Calculated properties

rock salt strontium telluride (Fm-3m, cubic) (-0.8% isotropic strain within the (001) plane) was studied in DFT-PBE (remark: without LO-TO splitting), where its maximum zone-center phonon frequency (no LO-TO splitting) equals 121 1/cm.
ScInN2 (R-3m) (-2.4% biaxial strain in the (0001) plane, other dimensions held) was studied in DFT-PBEsol (remark: without LO-TO splitting), where its maximum zone-center phonon frequency (no LO-TO splitting) equals 621 1/cm.
Within DFT-PBE, Ca2TiSiO6 (P4/mmm, tetragonal) (remark: without LO-TO splitting) is found to have a maximum zone-center phonon frequency (no LO-TO splitting) of 842 1/cm.
Within SevenNet-l3i5 (machine-learned potential), CSi3O8 (Fmm2, orthorhombic) (remark: without LO-TO splitting) is found to have a maximum zone-center phonon frequency (no LO-TO splitting) of 1305 1/cm.
YGa3N4 (P3m1, trigonal) was studied in PET-OMat-S (machine-learned potential) (remark: without LO-TO splitting), where its maximum zone-center phonon frequency (no LO-TO splitting) equals 690 1/cm.
When unstrained Ge (4-layer polytype, P63/mmc) is measured, the highest zone-centre phonon is 299 cm⁻¹ (powder, Raman). Within DFT-PBE, hexagonal-diamond germanium (-1.5% axial strain in the [11-20] direction) (remark: without LO-TO splitting) is found to have a maximum zone-center phonon frequency (no LO-TO splitting) of 286 1/cm.
Within PET-OMat-S (machine-learned potential), CsHfF3 (Pm-3m) (remark: without LO-TO splitting) is found to have a maximum zone-center phonon frequency (no LO-TO splitting) of 285 1/cm.
Within PET-OMat-S+D3(BJ) (machine-learned potential), AuAl5S8 (F-43m, cubic) (remark: without LO-TO splitting) is found to have a maximum zone-center phonon frequency (no LO-TO splitting) of 480 1/cm.